DFT results

tetragonal Mo4Al in I4/m, No. 87 by PET-OMat-S (machine-learned potential) => formation energy from the elements -0.11 eV/atom
In2GaAl3P6 in P31m by SevenNet-l3i5 (machine-learned potential) => G_VRH 37.13 GPa, Hill Young's modulus EH 94.47 GPa, C11 121.4 GPa, C12 45.78 GPa, C13 35.93 GPa, C33 144.8 GPa
tetragonal Ag2PtPd in P4/mmm, No. 123 by MACE-MPA-0 (machine-learned potential) (remark: without LO-TO splitting) => highest optical phonon frequency at Γ 161 1/cm
Al4P3As in R3m, at 6 GPa by r2SCAN (remark: without LO-TO splitting) => highest optical phonon frequency at Γ 497 1/cm
orthorhombic NiSi2P3 in Imm2, No. 44, +2% uniaxial deformation along [100] by r2SCAN => length of lattice vector a 3.578 Å, unit-cell edge length b 11.07 Å, unit cell dimension c 5.242 Å, mass per unit volume 3.323 g/cm3, average nearest-neighbour interatomic distance 2.210 Å, shortest P nearest-neighbour distance 2.180 Å [measured: NiSi2P3 (Imm2): a = 3.505, b = 11.071, c = 5.307 Å (X-ray diffraction, on the paper's own axes)]
orthorhombic V5Ga in Cmmm, No. 65 by HSE06 => lowest q = 0 optical phonon frequency ν_opt (minus sign if imaginary) 141.8 1/cm
orthorhombic InCuHfSe3 in Cmcm, No. 63 by PET-OMat-S (machine-learned potential) => average volume per atom 23.7 Å3/atom
triclinic Mg2Cd4Se3STe2 in P1, No. 1 by PBE0 (remark: doubtful: it includes the strain energy of another functional's geometry) => formation energy referenced to the Imm2 phases of MgCd2S2Te and MgCd2Se2Te 1.427 meV atom⁻¹
TiGaSi in Cmcm by PBEsol => N(E) within ~0.2 eV of EF 0.510 states/eV per atom, G_VRH 92.25 GPa, Hill Young's modulus EH 223.4 GPa, Drude plasma energy ħω_p averaged over directions 4.397 eV, orientation-averaged ρλ product 13.02 10⁻¹⁶ Ω m², Hill-averaged Poisson ratio 0.211
hexagonal Zr2AgAuZn2 in P-6m2, No. 187 by SOGGA => formation energy from the elements -0.36 eV/atom
tetragonal HfNb2CN2 in I4mm, No. 107 by HSE06 => average volume per atom 11.2 Å3/atom
hexagonal ditungsten nitride in P63/mmc, No. 194, under biaxial strain of +4.5% in the (10-10) plane, other dimensions fixed by LDA => N(E) within ~0.2 eV of EF 0.619 states/eV per atom, strain-induced change in total energy 120.7 meV atom⁻¹, half-trace of the in-plane stress tensor (compression negative) 32.98 GPa
Hf2GeSiO8 in C2/m by PBEsol => conduction-band effective mass 0.40 mₑ
trigonal Al2WO6 in P-31m, No. 162 by r2SCAN => theoretical Eg^dir 3.255 eV
NaCl-type scandium monoselenide by PBEsol (remark: without LO-TO splitting) => highest optical phonon frequency at Γ 246 1/cm
tetragonal CdZr in P4/nmm, No. 129 by r2SCAN => in-plane ρ0 × λ (⊥ c) 11.01 10⁻¹⁶ Ω m², c-axis resistivity–mean free path product 21.57 10⁻¹⁶ Ω m²
L12 NbRh3, (111)-plane biaxial strain: -3% by LDA => average volume per atom 13.4 Å3/atom [measured: unstrained NbRh3 (Pm-3m): volume = 14.34 Å³/atom (diffraction)]
monoclinic Y3LuB4 in Cm, No. 8 by PET-OMAD-S (machine-learned potential) => vt (polycrystal) 2.981 km s⁻¹, elastic Debye temperature θD 380.0 K
hexagonal Zr3Ag2PdAl3 in P-62m, No. 189 by HSEsol => theoretical bandgap energy 0.00 eV
tetragonal MgNi2Al in P4/mmm, No. 123, +2.25% uniaxial deformation along [110], cell otherwise fixed by HSE06 => theoretical bandgap energy 0.00 eV
rhombohedral Sc2SiTe in R-3m, No. 166, (10-10)-plane biaxial strain: +2% by v2-sregTM => N(E) within ~0.2 eV of EF 0.189 states/eV per atom, mean magnitude of the group velocity on the Fermi surface 5.220 10⁵ m/s
rhombohedral GdGa3O6 in R3, No. 146, +1.2% uniaxial deformation along [0001] by PBEsol (remark: without LO-TO splitting) => highest optical phonon frequency at Γ 660 1/cm
triclinic AgAuN4Te2 in P-1, No. 2, -0.75% uniaxial deformation along [010] by r2SCAN+D3(BJ)-ATM+SOC => average volume per atom 26.6 Å3/atom
trigonal CrHfAs2 in P-3m1, No. 164 by PBEsol => formation energy from the elements -0.59 eV/atom
B19 MoRh, +2.4% uniaxial deformation along [010], cell otherwise fixed by HSE06 (remark: without LO-TO splitting) => highest optical phonon frequency at Γ 218 1/cm
half-Heusler TiRhBi by vdW-DF => formation energy from the elements -0.42 eV/atom
MgGeP2O8 in C2/m, +2% uniaxial strain along [001], other dimensions held by r2SCAN => average nearest-neighbour interatomic distance 1.592 Å, shortest Mg nearest-neighbour distance 1.972 Å, largest Mg–ligand distance in the first coordination shell 2.259 Å
magnesite (magnesium carbonate) in R-3c, No. 167, under an applied pressure of 10 GPa by r2SCAN => C33 214.8 GPa, C44 80.54 GPa, Hill-averaged Poisson ratio 0.273, longitudinal sound speed in the polycrystalline material 9.367 km s⁻¹, vt (polycrystal) 5.233 km s⁻¹, elastic Debye temperature θD 847.0 K [measured: MgCO3 (R-3c) at ambient pressure: C44 = 58.4 GPa (Brillouin scattering), Debye temperature = 746.8 K (single crystal, 298 K, from elastic constants, Hill average from single-crystal elastic constants, ultrasonic pulse); MgCO3 (calcite type, R-3c) at ambient pressure: longitudinal speed of sound = 8.241 km/s (298 K, Hill average from measured single-crystal stiffnesses, ultrasonic pulse), transverse speed of sound = 4.751 km/s (298 K, Hill average of single-crystal stiffnesses, ultrasonic pulse); MgCO3 (magnesite, R-3c) at ambient pressure: C33 = 156 GPa, Poisson's ratio = 0.247]
monoclinic VSeBr in P21/m, No. 11, under an applied pressure of 2 GPa by HISS => theoretical bandgap energy 1.19 eV
monoclinic Li2Pb2Se3 in C2/m, No. 12 by r2SCAN => length of lattice vector a 13.58 Å, unit-cell edge length b 4.350 Å, unit cell dimension c 6.939 Å, mass per unit volume 6.089 g/cm3, average nearest-neighbour interatomic distance 2.618 Å, lattice angle β of the conventional cell 117.7 deg
orthorhombic Na2LiTlI4 in Cmmm, No. 65, (010)-plane biaxial strain: +1% by PET-MAD-S 1.6 (machine-learned potential) => strain-induced change in total energy 0.794 meV atom⁻¹, half-trace of the in-plane stress tensor (compression negative) 0.367 GPa
YZr2N3 in P-3m1 by MACE-MPA-0 (machine-learned potential) (remark: without LO-TO splitting) => highest optical phonon frequency at Γ 464 1/cm